crystal & symmetry & method & remark & result & expt. \\
\hline
NH4Cl & P-43m & optB88-vdW & - & bulk modulus K 28 GPa & NH4Cl (solid, Pm-3m): bulk modulus = 17.8 GPa (single crystal, 298 K, from single-crystal elastic constants, cubic) \\
Zr5Ge3 & P63/mcm & optB88-vdW & - & a-axis lattice constant 8.090 Å; c-axis length 5.614 Å & a = 8.029, c = 5.594 Å (D8_8) \\
CsCu2I3 & Cmcm & DFT-PBE & it relaxed far from the starting structure & a-axis lattice constant 11.584 Å; unit-cell edge length b 14.664 Å; c-axis length 5.470 Å & a = 10.505, b = 13.147, c = 6.072 Å (diffraction, on the paper's own axes) \\
3C-silver & - & vdW-DF2 & - & longitudinal sound speed 3.05 km s⁻¹; transverse sound velocity 1.32 km s⁻¹; Debye temperature T_D 161 K & longitudinal speed of sound = 3.6 km/s (approximate), transverse speed of sound = 1610 m/s (298 K), Debye temperature = 225 K (bulk) \\
CdI2-type vanadium(II) chloride & P-3m1 & BLYP & it relaxed far from the starting structure & computed band gap 1.58 eV & - \\
FeSb₂O₄ & P4₂/mbc & DFT (r2SCAN) & without LO-TO splitting & highest phonon wavenumber at q = 0 (without LO–TO splitting) 712 cm-1 & highest zone-centre phonon = 709 cm⁻¹ (polarised Raman) \\
Mg2Pb & Fm-3m & rev-vdW-DF2 & - & formation energy -0.09 eV atom⁻¹ & formation enthalpy = -12.6 kcal/mol \\
PtS (platinum(II) sulfide) & P4₂/mmc & DFT (r2SCAN) & - & mean atomic volume 18.7 Å³ per atom & volume = 18.36 Å³/atom (diffraction) \\